{"compound": "zinc-blende GaN", "space_group": "F-43m", "observed": "band gap 3.3 eV (cubic)", "method": "SCAN", "calculated Eg [eV]": 2.22}
{"compound": "La2Se3", "space_group": "R-3c", "observed": "La2Se3 (I-43d): band gap 2.3 eV", "method": "optB88-vdW", "calculated min. direct gap [eV]": 2.281}
{"compound": "Cs2Na2MgZnO4", "space_group": "C2", "method": "rev-vdW-DF2+U", "remark": "doubtful: it includes the strain energy of another functional's geometry", "E_mix (ref. CsNaZnO2 and CsNaMgO2, both C2/c) [meV atom⁻¹]": -0.936}
{"compound": "Ta2W", "space_group": "I4/mmm", "method": "DFT (r2SCAN)", "N(E) within ~0.2 eV of EF [states/eV per atom]": 0.892, "average Fermi velocity [10⁵ m/s]": 5.442}
{"compound": "Ti3Pt2Ga", "space_group": "P4/mmm", "method": "PET-OMAD-S (machine-learned potential)", "elastic stiffness c44 [GPa]": 99.41, "Voigt-Reuss-Hill Poisson ratio ν_VRH": 0.291, "polycrystalline longitudinal sound velocity [km s⁻¹]": 4.787, "polycrystalline shear wave velocity [km s⁻¹]": 2.600, "Debye temperature ΘD from the average sound velocity [K]": 350.2}
{"compound": "Hf2MoC3", "space_group": "C2/m", "method": "hybrid DFT (HSE06)", "calculated Eg [eV]": 0.00}
{"compound": "CsRbAuSb", "space_group": "P2_1/m", "method": "DFT (r2SCAN)", "E_form [eV atom⁻¹]": -0.63}
{"compound": "SbNS2F6", "space_group": "C2/m", "system": "at 2 GPa", "method": "HSE06+D3(BJ)", "calculated min. direct gap [eV]": 3.399}
{"compound": "HgMoO4", "space_group": "C2/c", "observed": "volume 13.58 Å³/atom (diffraction)", "method": "PET-OMat-S (machine-learned potential)", "V/N [Å³/atom]": 14.8}
{"compound": "TaW2Mo5", "space_group": "I4/mmm", "method": "hybrid DFT (HSE06)", "min. optical phonon freq. at Γ (imag. as negative) [cm⁻¹]": 123.5}
{"compound": "Ge2SnTe4", "space_group": "C2/m", "method": "MS1", "N(E) within ~0.4 eV of EF [states/eV per atom]": 0.389}
{"compound": "InAl3P3As", "space_group": "Amm2", "method": "DFT (r2SCAN)", "highest Gamma-point phonon wavenumber of the calculated cell [cm⁻¹]": 430.1}
{"compound": "CoSnPb", "space_group": "Ima2", "method": "DFT-PBEsol", "N(E) within ~0.4 eV of EF [states/eV per atom]": 0.715, "polycrystalline shear modulus in the Voigt-Reuss-Hill approximation [GPa]": 47.21, "VRH Young's modulus [GPa]": 122.7, "highest Gamma-point phonon wavenumber of the calculated cell [cm⁻¹]": 195.2, "Voigt-Reuss-Hill Poisson ratio ν_VRH": 0.299, "polycrystalline longitudinal sound velocity [km s⁻¹]": 3.828}
{"compound": "Sc2GaN3", "space_group": "I4/mmm", "system": "+2% biaxial strain parallel to (001)", "method": "MACE-MPA-0+D3(BJ) (machine-learned potential)", "strain energy [meV atom⁻¹]": 8.250, "⟨σ∥⟩ (tension positive) [GPa]": 5.871}
{"compound": "V2Nb2MoWP6", "space_group": "R3", "method": "optB86b-vdW", "N(E) within ~0.4 eV of EF [states/eV per atom]": 0.468}
{"compound": "TiV2Ga3", "space_group": "Cmmm", "system": "uniaxial strain ∥ [010]: +2.4%", "method": "DFT (r2SCAN)", "V/N [Å³/atom]": 14.3}